Calculated properties

At the HSE06 hybrid DFT level, orthorhombic IrGe [Pnma] shows a volume of 15.3 Å³/atom. When IrGe (Pnma) is measured, the volume is 15.37 Å³/atom (diffraction).
At the PET-OMat-S (machine-learned potential) level, tetragonal Zr₈Co₂IrPt [P422] (1/1 SL) shows a bulk modulus of 123 GPa.
According to r²SCAN+rVV10, Pd4TeS [P-3m1] (2 + 2 superlattice) has a formation energy of -0.19 eV/atom.
According to optPBE-vdW, Sn2ZnCdTe4 [P3m1] (1 + 1 superlattice) has a hole mass (harmonic mean over directions) of 0.908 m_e and a highest zone-centre vibration of the computed cell of 174.9 cm⁻¹.
According to HSE06 hybrid DFT, monoclinic CaBi₂O₄ [C2/m] has a median energy of the optical transitions of 7.296 eV.
At the PET-OMat-S (machine-learned potential) level, Ca2Pd2Al2SiGe [Pm] (2 + 2 superlattice) shows a formation energy of -0.60 eV/atom.
According to rVV10, monoclinic HfTaTe₂Se₂ [Cm] has a formation energy of -0.72 eV/atom.
At the HSE06 hybrid DFT level, orthorhombic Pd₂B [Pnnm] shows a density of states within about 0.4 eV of the Fermi level of 0.211 states/eV per atom, a shear modulus (Hill average) of 56.05 GPa, a Young's modulus (Hill average) of 152.8 GPa, a Poisson's ratio (Hill average) of 0.363, a longitudinal speed of sound in a polycrystal of 5.147 km/s and a transverse speed of sound in a polycrystal of 2.385 km/s.
At the r2SCAN meta-GGA level, NbAl [P4/mmm] shows a density of states within about 0.4 eV of the Fermi level of 0.504 states/eV per atom, an elastic constant C11 of 319.9 GPa, an elastic constant C12 of 35.56 GPa, an elastic constant C13 of 111.5 GPa, an elastic constant C33 of 216.6 GPa and an elastic constant C44 of 113.5 GPa.
According to HSE06 hybrid DFT, AlGaN2 [P3m1] (3 + 3 superlattice) has a theoretical band gap of 3.81 eV.
According to DFT (PBEsol), KAuAl2O4 [P-3m1] (2 + 2 superlattice) has a hole mass (harmonic mean over directions) of 4.577 m_e.
According to HSE06+D3, a sheet of VSe2H (two layers, parallel, Se over V) has a theoretical smallest direct gap of 2.610 eV and a binding energy of the two layers of 0.328 J/m².
According to MS2, V2Ru4ZnSi [P4/nmm] (2 + 2 superlattice) (remark: doubtful: it includes the strain energy of another functional's geometry) has a formation energy of -0.54 eV/atom.
At the PET-MAD-S 1.6 (machine-learned potential) level, trigonal Ru₂SiGe [P3̄m1] (3/3 SL) shows a bulk modulus of 214 GPa.
At the DFT-LDA level, monoclinic Sc₃Hf [P2₁/m] (remark: doubtful: the average over energy may be far from the value at the Fermi level itself, and can even change the other way) shows a density of states within about 0.4 eV of the Fermi level of 1.534 states/eV per atom.
According to SevenNet-0 (machine-learned potential), BaEuCu2Se2F2 [P4mm] (1 + 1 superlattice) has a bulk modulus of 59 GPa.
At the r2SCAN meta-GGA level, rhombohedral PdPtZn₂O₄ [R3̄m] (1/1 SL) shows a density of 8.962 g/cm³, a mean distance to the nearest neighbour of 1.952 Å, a lattice constant a of 2.954 Å, a lattice constant c of 36.50 Å, a mean distance from Pd to its 2 nearest neighbours of 1.940 Å and a mean distance from Pt to its 2 nearest neighbours of 1.924 Å.
At the DFT (PBEsol) level, orthorhombic Ca₂PdIrIn [Pmmm] (1/1 SL) shows a density of states within about 0.4 eV of the Fermi level of 0.463 states/eV per atom.
According to HSE06 hybrid DFT, cubic ZrTl₆ [Fm3̄m] has a volume of 28.1 Å³/atom.
At the DFT (PBEsol) level, cubic Ni₆SiGe [Fm3̄m] (1/1 SL) shows a density of states within about 0.4 eV of the Fermi level of 0.654 states/eV per atom.
At the r2SCAN meta-GGA level, Cu2Sn [Pnma] (remark: doubtful: it includes the strain energy of another functional's geometry) shows a formation energy of 0.13 eV/atom.
At the r2SCAN meta-GGA level, trigonal LaZrCo₂Si₂ [P3̄m1] shows a density of states within about 0.4 eV of the Fermi level of 0.751 states/eV per atom.
According to r2SCAN meta-GGA, orthorhombic WNi₄ [Immm] has a volume of 11.6 Å³/atom. In the lab, WNi4 (I4/m) shows a volume of 11.67 Å³/atom (diffraction).
At the r2SCAN meta-GGA level, Hf4Mo [C2/m] shows a volume of 20.8 Å³/atom.